tetragonal Ti2Fe4GaAs (space group P4/mmm); DFT (r2SCAN); heat of formation: -0.25 eV atom⁻¹
tetragonal ordered Cd0.5Zn0.5S (space group I-42d); r2SCAN+rVV10; heat of formation: -0.88 eV atom⁻¹
hexagonal BePo (beryllium polonide) (space group P6_3mc); DFT (r2SCAN); heat of formation: -0.12 eV atom⁻¹
CaBi2O4 (space group R-3m); HSE06+D3; heat of formation: -1.67 eV atom⁻¹
rhombohedral NaYO2 (sodium yttrium oxide) (space group R-3m); DFT (r2SCAN); heat of formation: -3.04 eV atom⁻¹
cubic CsAg (space group Fm-3m); r2SCAN+rVV10; heat of formation: 0.24 eV atom⁻¹
monoclinic ordered W0.5Mo0.5SeS (space group Pm); r2SCAN+rVV10; heat of formation: -0.81 eV atom⁻¹
orthorhombic Rb2TiO3 (rubidium metatitanate) (space group Cmce); r2SCAN+U; heat of formation: -2.61 eV atom⁻¹
tetragonal ScMn2Pd9 (space group P4/mmm); DFT (r2SCAN); heat of formation: -0.53 eV atom⁻¹
rhombohedral Fe5AlS8 (space group R-3m); DFT (r2SCAN); heat of formation: -0.67 eV atom⁻¹
wurtzite magnesium sulphide; HSEsol; heat of formation: -1.58 eV atom⁻¹ [experiment: MgS (Fm-3m): formation enthalpy = -346 kJ/mol, or -1.793 eV/atom (298.15 K)]
rhombohedral ordered K0.5Na0.5SbO3 (space group R-3); DFT (r2SCAN); heat of formation: -1.78 eV atom⁻¹
tetragonal LiPdH2 (space group P4/mmm); DFT (r2SCAN); heat of formation: -0.38 eV atom⁻¹
Ti3O4 (space group C2/m); r2SCAN+U; heat of formation: -2.95 eV atom⁻¹
rhombohedral Sr2HfSi2O8 (space group R-3m); r2SCAN+rVV10; heat of formation: -3.22 eV atom⁻¹
tetragonal MgAl2SiN4 (space group I-42m); r2SCAN+rVV10; heat of formation: -1.52 eV atom⁻¹
orthorhombic Ga5P3Se3 (space group Pmc2_1); r2SCAN+rVV10; heat of formation: -0.58 eV atom⁻¹
CaSi10C10 (space group P3m1), no spin; hybrid DFT (HSE06); heat of formation: -0.24 eV atom⁻¹
orthorhombic InSb3S6 (space group Cmc2_1); HSE06+D3; heat of formation: -0.30 eV atom⁻¹
trigonal Th2CH2 (space group P-3m1); r2SCAN+D4; heat of formation: -0.65 eV atom⁻¹
beta-LiPb (space group Pm-3m); DFT (r2SCAN); heat of formation: -0.32 eV atom⁻¹ [experiment: formation enthalpy = -61.2 kJ/mol (β-brass type, 298 K)]
orthorhombic CaMnO3 (calcium manganate) (space group Cmcm); r2SCAN+U; heat of formation: -2.51 eV atom⁻¹ [experiment: CaMnO3 (Pnma): formation enthalpy = -1238 kJ/mol, or -2.566 eV/atom (powder)]
W2MoTc (space group Fm-3m); DFT (PBEsol); heat of formation: 0.03 eV atom⁻¹
monoclinic Li2Ag4PbBr8 (space group C2/m); r2SCAN+rVV10; heat of formation: -0.87 eV atom⁻¹
rhombohedral TlY2Te4 (space group R-3m); vdW-DF-cx; heat of formation: -1.03 eV atom⁻¹
Be2SiS4 (space group Pmn21); DFT (r2SCAN); heat of formation: -0.97 eV atom⁻¹
orthorhombic VNiH3 (space group Cmcm), treated as non-magnetic; DFT (r2SCAN); heat of formation: -0.09 eV atom⁻¹
rhombohedral InGeS (space group R-3m); r2SCAN+rVV10; heat of formation: -0.46 eV atom⁻¹
orthorhombic LiTi3N4 (space group Cmmm); DFT (r2SCAN); heat of formation: -1.72 eV atom⁻¹
cubic nickel monoxide; r2SCAN+U+rVV10; heat of formation: -1.23 eV atom⁻¹ [experiment: formation enthalpy = -239.7 kJ/mol (298.15 K)]
orthorhombic Ca2SnO4 (calcium orthostannate) (space group Pmc2_1); DFT (r2SCAN); heat of formation: -2.68 eV atom⁻¹
rhombohedral Ir3Bi2SeS (space group R3m); DFT (r2SCAN); heat of formation: -0.04 eV atom⁻¹